Computed values

trigonal Cd1 Ga2 O6 Sn1 (space group P-3m1) / DFT (r2SCAN) / computed energy gap between occupied and unoccupied states 0.000 eV
NiSi (space group Pmmn), (010) surface, 9.8 Å film / DFT (PBEsol) / surface energy σ 1.93 J m-2
rhombohedral Fe1 La2 O6 Sc1 (space group R-3) / AM05+U (remark: not the ground state) / orientationally averaged effective hole mass (harmonic average) 1.118 m₀ / largest local spin magnetic moment μ_spin 4.278 μB
monoclinic C3 Si5 (space group Pm), substitutional Bi impurity at the Si site (site 4 of 5), sublattice concentration 1/20 / DFT (r2SCAN) / unit-cell parameter a 5.786 angstrom / lattice parameter b 3.156 angstrom / lattice constant c 5.977 angstrom / mean shortest interatomic distance from the doping site 2.248 angstrom / lattice volume change on a per-atom basis 2.233 %
HgAs2O6 (space group P-31m), (11-20) surface, 5.0 Å film / MACE-MPA-0 (machine-learned potential) / surface energy σ 0.38 J m-2
trigonal La2 Lu2 O9 Y2 (space group P3m1), neutral Lu-on-Y antisite (site 1 of 2), relative to the pure elements, supercell of 45 atoms / DFT (r2SCAN) / defect formation enthalpy ΔHf 0.22 eV
ZrSi2-type hafnium disilicide / DFT (PBE) / E_form -0.56 eV atom⁻¹
hexagonal niobium diselenide (space group P63/mmc) / DFT (LDA) / E_form -0.90 eV atom⁻¹
KInTe2 (space group I4/mcm), (101) surface, 8.5 Å film / HSE06@PBE / computed energy band gap 2.05 eV
trigonal Ge2 Se1 Te1 (space group P3m1) / DFT (r2SCAN) / computed largest Eg near the Fermi energy 0.449 eV / computed energy gap between occupied and unoccupied states 0.449 eV
orthorhombic Ca2 Ge1 Sn1 Sr2 (space group Pmn21) / DFT (PBEsol) / atomic volume 31.8 Å3/atom
ZB gallium arsenide (110), thickness t = 16.3 Å / rSCAN / valence band maximum below the vacuum level 5.23 eV; vs observed: ionisation energy 5.5 eV (zinc blende, single crystal, (110) face, cleaved in UHV)
trigonal Cd1 Mg1 Te2 (space group P3m1), substitutional In impurity at the Cd site, doped with 11.1% indium / DFT (PBEsol) (remark: doubtful) / net spin magnetic moment per cell 0.500 μB / largest local spin magnetic moment μ_spin 0.126 μB
L12 MnNi3 (space group Pm-3m) / DFT (PBE) / unit-cell parameter a 3.566 angstrom; vs observed: a = 3.593 Å (diffraction)
trigonal As1 Cd2 Mg1 P1 (space group P3m1), neutral Cd vacancy defect (next to 3 As, 3 Cd and 1 P), 30-site supercell / DFT (PBEsol) (remark: doubtful) / net spin magnetic moment per cell 0.210 μB / largest local spin magnetic moment μ_spin 0.017 μB
LiBGeO4 (space group I-4), (100) surface, 4.6 Å film / DFT (LDA) (remark: doubtful: it includes the strain energy of another functional's geometry) / surface energy σ 0.96 J m-2
hcp Hf (space group P63/mmc), (10-10) surface, 11.0 Å film / DFT (PBE) / work function 3.91 eV; vs observed: Hf (hcp, P63/mmc): work function 3.9 eV (photoemission)
monoclinic Fe1 S1 Te1 (space group P21/c) / MACE-MPA-0 (machine-learned potential) / atomic volume 16.5 Å3/atom
monoclinic C1 Ge3 Si6 Sn2 (space group Cm) / DFT (r2SCAN) (remark: doubtful: it includes the strain energy of another functional's geometry) / E_form 0.28 eV atom⁻¹
tetragonal lithium orthoantimonate (100) (space group I4/mmm), thickness t = 6.2 Å / DFT (PBEsol) / computed energy band gap 1.55 eV
orthorhombic C1 Ta1 Ti1 (space group Imma), neutral C vacancy defect (next to 2 Ta and 4 Ti), relative to the pure elements, supercell of 24 atoms / DFT (r2SCAN) / defect formation enthalpy ΔHf 2.82 eV
trigonal Ge3 Si4 Sn1 (space group P3m1), substitutional P impurity at the Ge site (site 1 of 3), sublattice concentration 1/12 / DFT (r2SCAN) / ΔE_sub 0.53 eV
monoclinic Ge1 Li1 O5 Ta1 (space group C2/c), substitutional Bi impurity at the Ge site, sublattice concentration 1/4 / DFT (PBEsol) / unit-cell parameter a 7.707 angstrom / lattice parameter b 8.219 angstrom / lattice constant c 7.604 angstrom / average distance from the dopant site to its 4 nearest neighbors 2.102 angstrom / lattice volume change on a per-atom basis 3.036 %
trigonal Ge3 Si2 Sn1 (space group P3m1), neutral Ge self-interstitial, 24-site supercell / DFT (PBE) / maximum atomic displacement in the host lattice 1.794 angstrom